Computed values

Formula; Space group; System; Functional; Theoretical band gap [eV]; measured
BiIn3Ag8; #160; -; HSEsol; 0.00; -
HfS3; P21/m; +1.5% uniaxial strain along [100]; HSE06+D3; 1.90; unstrained HfS3 (monoclinic P2_1/m, P21/m): band gap = 2.45 eV (single crystal, UV-VIS absorption)
CuCo4Ti; #216; -; rev-vdW-DF2; 0.00; -
ZnCd2Mg2Se5; #160; -; HSE06; 1.03; -
HgLi2SiS2Se2; #42; -; QSGW; 3.08; -
Lu2Sc3GaN6; Pm; -; r2SCAN; 0.61; -
CoPt2Sc; #123; -; vdW-DF2; 0.00; -
Al3Ga2PAs4; #44; -; HLE17; 1.75; -